1. AlN (wurtzite), Mg content 25% and Si content 25% of cation sites, no applied stress, one SQS realization with cell contents Al24Mg12Si12N48: r2SCAN+rVV10 (remark: not checked against measurements) cell length a 3.124 Å, c-axis lattice constant 4.980 Å
2. lutetium-doped zinc blende Ga0.75Sc0.25N, 8.33 at.% on the cation sublattice, no applied stress, one SQS realization with cell contents Ga32Sc12Lu4N48: r2SCAN meta-GGA (remark: not checked against measurements) cell length a 4.644 Å
3. SrTl2 (P63/mmc, No. 194): r2SCAN meta-GGA cell length a 5.123 Å, c lattice constant 8.325 Å [measured: a = 5.074, c = 8.217 Å (diffraction)]
4. Be-alloyed rock-salt MgO containing 1 Be in place of Mg per 16 formula units, (001) film clamped to the lattice of TiN, space group Cm, pseudocubic axes a ≤ b: r2SCAN+rVV10 (remark: not checked against measurements) a-axis length 4.224 Å, lattice constant b 4.224 Å, c lattice parameter 4.145 Å, volume per formula unit 18.49 Å3, greatest deviation of any interaxial angle from 90° 0.2 deg
5. RhAl (rhodium aluminide) (Pm-3m, No. 221): DFT (PBEsol) cell length a 2.973 Å [measured: a = 2.986 Å (CsCl type)]
6. anatase TiO2 supercell of 16 formula units with 2 Ti replaced by Er and 1 O vacancy, most favorable arrangement found, P1 symmetry, no external stress, a ≤ b in the ideal anatase frame: DFT (PBEsol) (remark: not checked against measurements; the anatase cell is probably only metastable) a-axis length 3.799 Å, lattice constant b 3.803 Å, c lattice parameter 9.887 Å, volume per formula unit 35.71 Å3, greatest deviation of any interaxial angle from 90° 0.1 deg
7. perovskite CaTiO3 with 3 Y for Ca and 3 Al for Ti in 8 formula units, one quasi-random cell, stress-free, space group P1, pseudocubic axes a ≤ b ≤ c: DFT-LDA (remark: not checked against measurements) a-axis length 3.716 Å, lattice constant b 3.731 Å, c lattice parameter 3.745 Å, volume per formula unit 51.91 Å3
8. (In, W) co-doped rutile TiO2 with 2 In and 1 W on Ti sites in 8 formula units, most stable configuration found, fully relaxed cell, orthorhombic Imm2, parent rutile axes with a ≤ b: DFT-LDA (remark: not checked against measurements) a-axis length 4.670 Å, lattice constant b 4.670 Å, c lattice parameter 3.015 Å, volume per formula unit 32.86 Å3, greatest deviation of any interaxial angle from 90° 1.8 deg
9. polar orthorhombic Hf0.5Zr0.5O2 (space group 29) with a cation-site C fraction of 6.25%, no applied stress, one SQS realization with cell contents Hf15Zr15C2O64: r2SCAN+rVV10 (remark: not checked against measurements) cell length a 5.246 Å, b 5.049 Å, c-axis lattice constant 5.063 Å
10. wurtzite GaN with Er on 25% of the cation sites, stress-free, one quasi-random Ga36Er12N48 cell: DFT (PBEsol) (remark: not checked against measurements) cell length a 3.332 Å, c-axis lattice constant 5.265 Å
11. polar orthorhombic Hf0.5Zr0.5O2 (space group 29) with a cation-site Ce fraction of 9.38%, no applied stress, one SQS realization with cell contents Zr15Hf14Ce3O64: DFT (PBEsol) cell length a 5.268 Å, b 5.075 Å, c-axis lattice constant 5.102 Å
12. MgO (rock salt), (111) film clamped to the lattice of NbN, space group R-3m, pseudocubic axes a ≤ b ≤ c: DFT-LDA (remark: not checked against measurements) a-axis length 4.269 Å, lattice constant b 4.269 Å, c lattice parameter 4.269 Å, volume per formula unit 19.40 Å3, greatest deviation of any interaxial angle from 90° 2.4 deg
13. polar orthorhombic (Pca21) Hf0.5Zr0.5O2 with S on 6.25% of the anion sites, stress-free, one quasi-random Hf16Zr16O60S4 cell: HSE06 hybrid DFT (remark: not checked against measurements) cell length a 5.328 Å, b 5.092 Å, c-axis lattice constant 5.121 Å
14. GaN with 58.3% cation-site Sc doping in the layered-hexagonal (h-BN-type) phase, layers held planar, no applied stress, one SQS realization with cell contents Sc28Ga20N48: DFT-LDA cell length a 3.521 Å, c-axis lattice constant 4.437 Å
15. cubic rocksalt (B1) AlN with 8.33% lutetium substitution on the cation sublattice, no applied stress, one SQS realization with cell contents Al44Lu4N48: r2SCAN meta-GGA (remark: not checked against measurements) cell length a 4.118 Å
16. perovskite SrTiO3 with 1 Ba for Sr in 4 formula units, (111) film at 0% biaxial strain, space group Pm, pseudocubic axes a ≤ b ≤ c: r2SCAN+rVV10 (remark: not checked against measurements; for one orientation of the dopants) a-axis length 3.919 Å, lattice constant b 3.927 Å, c lattice parameter 3.927 Å, volume per formula unit 60.42 Å3, mean octahedron–anion–octahedron bond angle 175.3 deg, greatest deviation of any interaxial angle from 90° 0.1 deg